Calculated properties

r2SCAN run on V [Im-3m] finished: unit-cell edge length a = 2.986 Å, density = 6.353 g/cm3, average nearest-neighbour interatomic distance = 2.586 Å, mean separation ⟨d⟩ between vanadium and its 8 closest neighbors = 2.586 Å [observed: a = 3.028 Å (polycrystal, wire, before zinc uptake, X-ray diffraction), density = 6.07 g/cm³ (288 to 293 K)]
r2SCAN run on Zn4SSeTe2 [#156] finished: unit-cell edge length a = 4.124 Å, cell parameter along the c axis = 13.47 Å, density = 5.256 g/cm3, average nearest-neighbour interatomic distance = 2.473 Å
r2SCAN run on Co2Ni3Ag [#123], (001) biaxial strain, ε = -0.75% finished: unit-cell edge length a = 2.552 Å, cell parameter along the c axis = 10.77 Å, density = 9.508 g/cm3, average nearest-neighbour interatomic distance = 2.449 Å, minimum first-shell distance around Ni = 2.414 Å, maximum first-shell Ni–neighbour separation r_max = 2.751 Å
r2SCAN run on L21 VRu2Si, pressure: 2.5 GPa (remark: not the ground state) finished: unit-cell edge length a = 5.882 Å, density = 9.179 g/cm3, average nearest-neighbour interatomic distance = 2.547 Å, minimum first-shell distance around V = 2.547 Å, maximum first-shell V–neighbour separation r_max = 2.547 Å, relative volume change = -0.878 %
HSE06 run on K2MnCl4Br2 [I4/mmm] finished: unit-cell edge length a = 7.101 Å, cell parameter along the c axis = 10.12 Å, density = 2.830 g/cm3, average nearest-neighbour interatomic distance = 2.599 Å
r2SCAN run on CsK2InCl6 [#146], (0001) biaxial strain, ε = -1% finished: unit-cell edge length a = 7.641 Å, cell parameter along the c axis = 20.41 Å, density = 2.600 g/cm3, average nearest-neighbour interatomic distance = 2.731 Å, minimum first-shell distance around K = 3.039 Å, maximum first-shell K–neighbour separation r_max = 3.225 Å
r2SCAN run on RuRh3 [#65] finished: unit-cell edge length a = 5.366 Å, b-axis length = 7.610 Å, cell parameter along the c axis = 2.675 Å, density = 12.46 g/cm3, average nearest-neighbour interatomic distance = 2.675 Å
PBEsol run on H4FeO2Br2 [#12] finished: unit-cell edge length a = 7.824 Å, b-axis length = 8.623 Å, cell parameter along the c axis = 3.670 Å, density = 3.431 g/cm3, average nearest-neighbour interatomic distance = 1.391 Å, β (conventional cell) = 100.3 °
r2SCAN run on La2Pd2GeAs [#187] finished: unit-cell edge length a = 4.369 Å, cell parameter along the c axis = 8.291 Å, density = 7.734 g/cm3, average nearest-neighbour interatomic distance = 2.766 Å
r2SCAN run on AlBAsSb [#25], (001) biaxial strain, ε = +1% finished: unit-cell edge length a = 3.848 Å, b-axis length = 3.898 Å, cell parameter along the c axis = 5.631 Å, density = 4.610 g/cm3, average nearest-neighbour interatomic distance = 2.311 Å, minimum first-shell distance around As = 2.240 Å
HSE06+D3 run on copper(I) dicyanamide [#63], (001) biaxial strain, ε = -1% finished: unit-cell edge length a = 3.542 Å, b-axis length = 6.157 Å, density = 2.519 g/cm3, average nearest-neighbour interatomic distance = 1.290 Å, minimum first-shell distance around N = 1.163 Å, maximum first-shell N–neighbour separation r_max = 1.280 Å [observed: CuC2N3 (Cmcm): a = 3.563, b = 6.111, c = 15.259 Å (293 K, powder X-ray diffraction, on the paper's own axes)]
r2SCAN run on MgHg3S2Te2 [R3m], +1% biaxial strain in the (0001) plane finished: unit-cell edge length a = 4.446 Å, cell parameter along the c axis = 42.78 Å, density = 6.433 g/cm3, average nearest-neighbour interatomic distance = 2.652 Å, minimum first-shell distance around S = 2.548 Å, maximum first-shell S–neighbour separation r_max = 2.661 Å
r2SCAN run on Zr2InN MAX phase, +0.75% uniaxial deformation along [0001] finished: unit-cell edge length a = 3.284 Å, cell parameter along the c axis = 15.01 Å, density = 7.372 g/cm3, average nearest-neighbour interatomic distance = 2.490 Å, minimum first-shell distance around In = 3.133 Å, maximum first-shell In–neighbour separation r_max = 3.284 Å [observed: unstrained Zr2InN (MAX phase, P63/mmc): a = 3.27, c = 14.83 Å; unstrained Zr2InN (hexagonal, P63/mmc): density = 7.53 g/cm³ (X-ray density)]
r2SCAN run on Co2ZnSn [#139] finished: unit-cell edge length a = 4.211 Å, cell parameter along the c axis = 5.959 Å, density = 9.490 g/cm3, average nearest-neighbour interatomic distance = 2.579 Å, mean separation ⟨d⟩ between tin and its 8 closest neighbors = 2.579 Å
HSE06 run on magnesium indium selenide [#121] finished: unit-cell edge length a = 5.821 Å, cell parameter along the c axis = 11.94 Å, density = 4.678 g/cm3, average nearest-neighbour interatomic distance = 2.593 Å, minimum first-shell distance around Mg = 2.588 Å, maximum first-shell Mg–neighbour separation r_max = 2.588 Å
r²SCAN+D3(BJ) run on AgHSe [Aem2], +3% biaxial strain in the (100) plane finished: unit-cell edge length a = 6.571 Å, b-axis length = 6.129 Å, cell parameter along the c axis = 6.138 Å, density = 5.048 g/cm3, average nearest-neighbour interatomic distance = 1.815 Å, minimum first-shell distance around H = 1.471 Å
r2SCAN run on NaGaSe2 [#122] finished: unit-cell edge length a = 6.635 Å, cell parameter along the c axis = 9.601 Å, density = 3.940 g/cm3, average nearest-neighbour interatomic distance = 2.531 Å, mean separation ⟨d⟩ between gallium and its 4 closest neighbors = 2.409 Å
r2SCAN run on NaFeI4 [#82] (remark: not the ground state; doubtful: two programs disagree under PBEsol) finished: unit-cell edge length a = 6.859 Å, cell parameter along the c axis = 11.72 Å
r²SCAN+D3(BJ) run on VClBr3 [#31], pressure: 3 GPa finished: unit-cell edge length a = 7.336 Å, b-axis length = 6.140 Å, cell parameter along the c axis = 5.956 Å, density = 4.037 g/cm3, average nearest-neighbour interatomic distance = 2.212 Å, minimum first-shell distance around V = 2.130 Å
r2SCAN run on Re4S4Te3Se [#160] finished: unit-cell edge length a = 7.042 Å, cell parameter along the c axis = 17.62 Å, density = 8.786 g/cm3, average nearest-neighbour interatomic distance = 2.473 Å, minimum first-shell distance around Te = 2.803 Å, maximum first-shell Te–neighbour separation r_max = 2.805 Å
r2SCAN run on GePbSi2C3Sn [Cm] finished: unit-cell edge length a = 6.905 Å, b-axis length = 7.209 Å, cell parameter along the c axis = 6.126 Å, density = 6.426 g/cm3, average nearest-neighbour interatomic distance = 2.064 Å, β (conventional cell) = 123.7 °
r2SCAN run on CaAgSb [P63mc] finished: unit-cell edge length a = 4.737 Å, cell parameter along the c axis = 7.739 Å, density = 5.956 g/cm3, average nearest-neighbour interatomic distance = 2.921 Å
r2SCAN run on BeZn3Te4 [#121], (001) biaxial strain, ε = -2% finished: unit-cell edge length a = 5.882 Å, cell parameter along the c axis = 12.22 Å, density = 5.623 g/cm3, average nearest-neighbour interatomic distance = 2.517 Å, minimum first-shell distance around Te = 2.453 Å, maximum first-shell Te–neighbour separation r_max = 2.634 Å
r2SCAN run on Na2SnF6 [P-31m] finished: unit-cell edge length a = 5.431 Å, cell parameter along the c axis = 4.739 Å, density = 3.822 g/cm3, average nearest-neighbour interatomic distance = 2.045 Å [observed: Na2SnF6 (tetragonal): density = 3.64 g/cm³]
r2SCAN run on Hf2NbSb [P4/mmm] finished: unit-cell edge length a = 3.636 Å, cell parameter along the c axis = 6.242 Å, density = 11.50 g/cm3, average nearest-neighbour interatomic distance = 2.999 Å
r2SCAN run on TeO3 [P6322] finished: unit-cell edge length a = 4.761 Å, cell parameter along the c axis = 4.444 Å, density = 6.686 g/cm3, average nearest-neighbour interatomic distance = 1.925 Å [observed: TeO3 (R-3c): density = 5.08 g/cm³ (288 to 298 K)]
r2SCAN run on Pd3Mg [#166] finished: unit-cell edge length a = 5.566 Å, cell parameter along the c axis = 6.793 Å, density = 9.390 g/cm3, average nearest-neighbour interatomic distance = 2.777 Å, mean separation ⟨d⟩ between magnesium and its 12 closest neighbors = 2.780 Å
r2SCAN run on GaPbIO6 [P312] finished: unit-cell edge length a = 5.154 Å, cell parameter along the c axis = 5.437 Å, density = 6.637 g/cm3, average nearest-neighbour interatomic distance = 1.975 Å, minimum first-shell distance around Ga = 1.985 Å, maximum first-shell Ga–neighbour separation r_max = 1.985 Å
r2SCAN run on CsPbIrH6 [#156] finished: unit-cell edge length a = 5.155 Å, cell parameter along the c axis = 6.131 Å, density = 6.336 g/cm3, average nearest-neighbour interatomic distance = 1.898 Å
r2SCAN run on CaScCu2Pb2 [#164], (0001) biaxial strain, ε = +0.5% finished: unit-cell edge length a = 4.526 Å, cell parameter along the c axis = 7.545 Å, density = 7.774 g/cm3, average nearest-neighbour interatomic distance = 2.815 Å, minimum first-shell distance around Ca = 3.292 Å, maximum first-shell Ca–neighbour separation r_max = 3.772 Å
r2SCAN run on RbKCa2Sb2 [#99] finished: unit-cell edge length a = 5.362 Å, cell parameter along the c axis = 8.381 Å, density = 3.089 g/cm3, average nearest-neighbour interatomic distance = 3.319 Å, mean separation ⟨d⟩ between calcium and its 4 closest neighbors = 3.158 Å
r2SCAN run on BeAg2SnS4 [#82] finished: unit-cell edge length a = 5.733 Å, cell parameter along the c axis = 10.32 Å, density = 4.617 g/cm3, average nearest-neighbour interatomic distance = 2.267 Å